Simulation summary

compound  space group  case  measured  functional  remark  E_f [eV atom⁻¹]
Mg7Si4O16H2  C2, #5  -  -  revPBE  -  -2.4
wolframite-type MoMgO4  -  -  MoMgO4 (C2/m): formation enthalpy -1400 kJ/mol, or -2.419 eV/atom (298 K, Kubaschewski's thermochemical tables)  HSE06+D3  -  -2.3
B2 ScCu  Pm-3m  -  -  DFT (PBEsol)  -  -0.3
full-Heusler SnHfNi2  -  -  -  DFT-LDA  -  -0.5
rutile-type ZnF2  -  -  formation enthalpy -764.4 kJ/mol (298 K, fluorine bomb calorimetry)  BLYP  -  -2.4
blue bronze Mo10K3O30  -  -  -  DFT-LDA  -  -2.3
CoB  Pnma, #62  -  -  rVV10  -  -0.3
D03 GaFe3  -  -  -  r2SCAN+D4  -  -0.1
orthorhombic RhLaO3  -  -  -  vdW-DF3-opt2  -  -2.3
C15 ZrZn2  Fd-3m  -  formation enthalpy -0.512 eV/atom (298 K)  r2SCAN+D4  -  -0.4
SnAg8Se6  Pmn2_1, #31  -  formation enthalpy -320.4 kJ/mol (EMF with Ag4RbI5 solid electrolyte)  r2SCAN, corrected for spin-orbit coupling  it relaxed far from the starting structure  -0.2
Hg3Tl2Te4  C2/c, #15  -  -  OFR2  -  -0.2
α-BeH2  Ibam  -  BeH2 (phase not stated): formation enthalpy -4.6 kcal/mol (298.15 K)  HSEsol  -  -0.1
CuSr2O2Cl2  I4/mmm, #139  -  -  DFT-LDA  -  -2.4
γ′-AlNi3  -  -  formation enthalpy -150.8 kJ/mol, or -0.3907 eV/atom (298 K)  rev-vdW-DF2  -  -0.4
CuF  F-43m  -  -  PBE0  -  -1.0
ThOSe  P4/nmm, #129  -  -  rev-vdW-DF2  -  -3.1
CaC2-type LaC2  -  on the r2SCAN structure  formation enthalpy -0.246 eV/atom (298 K)  RPA  -  -0.3
sigma-AlTa2  P4_2/mnm, #136  -  formation enthalpy -34.2 kJ/mol (298 K, Knudsen effusion mass spectrometry)  DFT (PBE)  -  -0.2
alpha-InCl  -  -  formation enthalpy -186.2 kJ/mol, or -0.9649 eV/atom (cubic, 298 K)  MS2  -  -0.8
CuB2O4  I-42d  -  -  DFT (PBE)  -  -1.9
rutile FeF2  P42/mnm  -  formation enthalpy -711.3 kJ/mol (298 K)  r2SCAN+D3  D3 may have made this false  -2.4
RbCoF3  Pm-3m  -  -  PBE+D3  -  -2.2
SiI4  Pa-3, #205  -  formation enthalpy -189.5 kJ/mol (298 K)  r2SCAN+D3  -  -0.4
pyrochlore Hf2La2O7  Fd-3m, #227  -  -  DFT (r2SCAN)  -  -3.8
MnCsBr3  P6_3/mmc, #194  -  -  B3LYP  -  -1.6
Heusler AlHfPd2  Fm-3m, #225  -  -  vdW-DF3-opt2  -  -0.8
CsCl-type OsTi  -  -  -  HSE06, corrected for spin-orbit coupling  -  -0.9
δ-Y2S3  P21/m  -  formation enthalpy -1180 kJ/mol (298 K)  BLYP  -  -2.2
Bi2O2Se  I4/mmm, #139  -  formation enthalpy -437.7 kJ/mol (298 K, temperature dependence of measured decomposition pressure)  r2SCAN0  -  -1.0
ZrSiS  P4/nmm, #129  -  -  optB86b-vdW  -  -1.3
SrHfO3  Pnma  -  formation enthalpy -426.26 kcal/mol (298 K)  DFT (PBEsol)  -  -3.4